DFT results

Formula & Space group & System & Method & Remark & Result & lab value \\
\hline
LuF3 (0001) & P-3c1, #165 & 3.4 Å film & DFT-PBE & - & ionization potential 8.49 eV & - \\
hcp Al & - & - & DFT-PBEsol & - & cell volume per atom 16.4 Å³/atom & Al (Fm-3m): volume = 16.41 Å³/atom (diffraction) \\
CrGeTe2 (10-10) & P-3m1, #164 & 14.4 Å film & DFT-PBE & - & workfunction 4.31 eV & - \\
rock salt PbSe (110) & Fm-3m, #225 & 8.6 Å film & PET-OMat-S (machine-learned potential) & - & surface energy γ 0.24 J/m^2 & - \\
Ga2SeS & - & neutral Se vacancy in a sheet, 36-atom cell & DFT-PBE & - & thickness d from the bottommost to the topmost atom 4.990 angstrom; average outward movement of the atoms coordinating the defect site -0.274 angstrom; largest displacement magnitude among host-lattice atoms 0.336 angstrom & - \\
GeBi2Te4 & R3m & sheet, 2 layers & DFT (LDA) & doubtful & workfunction 4.42 eV & - \\
ε-HfH2 (100) & - & 8.7 Å film & PBE+SOC & - & surface energy γ 1.87 J/m^2 & - \\
Sr2CN2Cl2 (100) & C2/m, #12 & 14.3 Å film & MACE-MPA-0 (machine-learned potential) & - & surface energy γ 0.75 J/m^2 & - \\
Sn2GeSiO8 & C2, #5 & Vac_O^{0} center (next to 1 Ge), 24-atom cell & DFT-r2SCAN & - & largest displacement magnitude among host-lattice atoms 0.274 angstrom & - \\
Sn3Hf3S6Te4Se2 & P3, #143 & - & PBE+rVV10L & - & D(E) averaged from about 0.4 eV below to about 0.4 eV above E_F 0.198 states/eV per atom & - \\
Co2HfSi2 (100) & I4/mmm, #139 & 7.4 Å film & SCAN & doubtful: it includes the strain energy of another functional's geometry & surface energy γ 2.91 J/m^2 & - \\
C & Fd-3m & neutral C vacancy, 32-atom cell & DFT-PBEsol & - & total spin magnetic moment of the cell 2 μB; highest spin moment of any atom 0.167 μB & - \\
BiSbSeTe2 & - & P_Te center (site 2 of 4) in a sheet, 1 in 8 & DFT-PBE & - & ΔE_sub 1.34 eV & - \\
Hf2NbZr3C3N3 & P31m, #157 & - & DFT-PBE & - & D(E) averaged from about 0.4 eV below to about 0.4 eV above E_F 0.312 states/eV per atom; Voigt–Reuss–Hill shear modulus 138.3 GPa; E_VRH 347.8 GPa; maximum zone-centre vibrational frequency of the computational cell 681.2 1/cm; HfZrCN–NbZrCN mixing energy (P3m1 endmembers as reference) 7.494 meV per atom & - \\
PtAuIn4 & R-3m, #166 & - & DFT-PBE & - & E_f -0.36 eV/atom & - \\
MgSn3O4 & P21/m, #11 & - & DFT-PBEsol & - & E_f -1.63 eV/atom & - \\
SiO2 & - & thin (0001)-oriented layer, about 9 Å thick, with Se for the outermost O & PBE0@PBE & - & calculated minimum vertical band gap 4.295 eV & - \\
ferroelectric LiTaO3 & - & W_Ta center, 1 in 8 & DFT-PBE & doubtful: it includes the strain energy of another functional's geometry & ΔE_sub 3.52 eV & - \\
ordered CsBr0.5I0.5 (110) & P4/mmm, #123 & 15.5 Å film & r²SCAN+D3(BJ) & doubtful: it includes the strain energy of another functional's geometry & surface energy γ 0.20 J/m^2 & - \\
W2Mo5 & - & thin (0001)-oriented layer, about 13 Å thick ({111} on the underlying cubic axes) & DFT-PBE & - & workfunction 3.96 eV & - \\
rutile GeO2 & P42/mnm & (100) surface, 6.6 Å film & PBE0@PBE & - & electron affinity (EA) 5.30 eV & - \\
Y2Sc3AlN6 (010) & C2/m, #12 & 14.6 Å film & DFT (LDA) & - & electron affinity (EA) 2.35 eV & - \\
GaAl3PSb2As & Pm, #6 & - & PBE+D4 & doubtful: the pseudopotential, basis or grid may have caused an error & maximum zone-centre vibrational frequency of the computational cell 408.9 1/cm & - \\
rock salt KH (110) & - & 15.9 Å film & vdW-DF-C09 & - & ionization potential 3.10 eV & - \\